Calculated properties

Formula	Space group	Theory	Volume [Å³ per atom]	observed
Ruddlesden-Popper Ba$_{2}$PbO$_{4}$	I4/mmm, No. 139	r²SCAN+rVV10	17.5	volume 17.44 Å³/atom (diffraction)
Mg2BiN	Imma	r²SCAN+rVV10	18.2	-
Ca$_{5}$B$_{4}$SeO$_{14}$	P4/mnc, No. 128	DFT-r2SCAN	10.9	-
Ba-Pd-Au compound Ba$_{6}$Pd$_{3}$Au	P2$_{1}$/m, No. 11	DFT-r2SCAN	38.6	-
Be$_{2}$TeSe	I-42d, No. 122	DFT-r2SCAN	19.8	-
BaCaZr8(PO4)12	P-1	r²SCAN+rVV10	14.5	-
Fe-Ni compound Fe$_{5}$Ni$_{2}$	R-3m, No. 166	DFT-r2SCAN	11.6	-
Er$_{2}$S$_{3}$ (erbium sulfide)	Pnma, No. 62	DFT-HSE06	20.8	Er2S3 (P21/m): volume 22.95 Å³/atom (diffraction)
BaAl2H8	P4/mnc	DFT-r2SCAN	11.6	-
alpha-BaZn2As2	Pnma	DFT-r2SCAN	23.2	volume 23.19 Å³/atom (diffraction)
ScTaN$_{2}$ (scandium tantalum nitride)	P6$_{3}$/mmc, No. 194	DFT-r2SCAN	10.7	-
FeAlSi$_{2}$ (iron aluminum silicide)	Cmce, No. 64	DFT-r2SCAN	12.8	-
Cu$_{2}$ZnSiTeS$_{3}$	Cm, No. 8	r²SCAN+rVV10	19.6	-
Ca$_{3}$Pt$_{4}$Ge$_{4}$ (calcium platinum germanide)	Immm, No. 71	DFT-r2SCAN	20.3	-
NaScSnO$_{4}$ (sodium scandium tin oxide)	Pmc2$_{1}$, No. 26	DFT-r2SCAN	11.9	-
YBO$_{3}$	Cmcm, No. 63	DFT-HSE06	10.8	volume 10.89 Å³/atom (diffraction)
SrPd$_{3}$O$_{4}$ (strontium palladium oxide)	Pm-3n, No. 223	r²SCAN+rVV10	12.3	volume 12.36 Å³/atom (diffraction)
Na$_{2}$BaS$_{2}$ (sodium barium sulfide)	P-3m1, No. 164	r²SCAN+rVV10	26.7	-
Ra3Bi2O6	I4/mmm	DFT-r2SCAN	20.3	-
NaBO$_{2}$	R-3c, No. 167	DFT-r2SCAN	10.7	volume 11.08 Å³/atom (diffraction)
Zr-Pd-Al compound Zr$_{6}$Pd$_{7}$Al$_{16}$	Fm-3m, No. 225	DFT-r2SCAN	16.3	-
MgZn$_{3}$Te$_{4}$ (magnesium zinc telluride)	I-42m, No. 121	r²SCAN+rVV10	29.4	-
W$_{3}$B$_{2}$ (tungsten boride)	P4/mbm, No. 127	DFT-r2SCAN	11.5	-
Fe3SnGe2	P6/mmm	DFT-r2SCAN	15.7	-